First-principles data

crystal, symmetry, case, theory, remark, volume [Å³ per atom], experiment
MgNaP, "R-3m, rhombohedral", -, PET-MAD-S 1.6 (machine-learned potential), -, 21.5, -
As4Ga5P, "I-4m2, tetragonal", +0.8% (001) biaxial strain, DFT (PBEsol), -, 22.3, -
MoNb6Pt, "Pm-3, cubic", -, SG4, -, 17.1, -
NNi2Si2Sr, "I4/mmm, tetragonal", +1% uniaxial strain parallel to [100], r2SCAN meta-GGA, -, 14.5, -
AuBi3Ni, "P21/m, monoclinic", -, HISS, -, 24.5, -
GaLa3O, "P4/mmm, tetragonal", -, LAK, -, 26.2, -
Ba2CdO6W, "I4/m, tetragonal", -, PET-OMAD-S (machine-learned potential), -, 14.4, -
P2S3, Pnma, -, r2SCAN+D3(BJ), -, 20.4, -
F3I, "Cmc21, orthorhombic", at 4 GPa, rVV10, -, 15.2, -
TaNb2Sb3, Imm2, -, r2SCAN meta-GGA, -, 21.2, -
BaO, "F-43m, cubic", -, mBEEF, -, 25.8, -
BiIrS, "P213, cubic", -, PET-OMat-S (machine-learned potential), -, 20.0, -
GaAlSb2, P3m1, -1% uniaxial strain along [0001], DFT (PBEsol), -, 28.6, -
CaY2InS, P4/mmm, -, BLYP+U, -, 29.4, -
AsLi2Na, "R3m, rhombohedral", -, DFT (PBEsol), -, 20.6, -
MoPt2-type Ni2V, -, -2.4% (001) biaxial strain, HSE06 hybrid DFT, -, 10.7, unstrained Ni2V (Immm): volume = 11.57 Å³/atom (diffraction)
LaNRu2Si2, "I4/mmm, tetragonal", -, HSE06 hybrid DFT, -, 15.8, -
Br5ClRb2Ru, "I4mm, tetragonal", -, r2SCAN meta-GGA, -, 31.7, -
Cd2Zn2SeTe3, R3m, -, r2SCAN meta-GGA, -, 30.3, -
GaMgNi, "I4mm, tetragonal", -, HISS, -, 14.4, -
Ta2CuPdAl2, C2/m, -, EAM (force field), doubtful: it relaxed to a cell whose proportions differ from the given one's by over 8%, 16.1, -
HfNbPtS6, "P3m1, trigonal", -, rVV10, -, 20.8, -
Nb3Fe, C2/m, -, PET-OMat-S (machine-learned potential), -, 16.4, -
MgS5Zn4, "I-4, tetragonal", -, PET-OMAD-S (machine-learned potential), -, 19.9, -
AlMoN2, "P3m1, trigonal", -, DFT-LDA, -, 10.9, -
Au2GaTi, "Fm-3m, cubic", -, PET-OMAD-S (machine-learned potential), -, 16.2, -
Mg2NF, I41/amd, -, DFT (PBEsol), -, 11.0, volume = 11.00 Å³/atom (diffraction)
AsGaIn5P3Sb2, "P1, triclinic", -, DFT (PBEsol), -, 27.7, -
Al2NP, "R3m, rhombohedral", -, HSE06 hybrid DFT, -, 15.0, -
Ba2O6TaTl, "Fm-3m, cubic", -0.8% uniaxial strain parallel to [001], r2SCANh, -, 14.8, -
C4TaZr3, "Cmmm, orthorhombic", -, r2SCAN+SOC, -, 12.5, -
Pt2Se6Ti, "P-3m1, trigonal", at 6 GPa, r2SCAN+D3(BJ), -, 19.3, -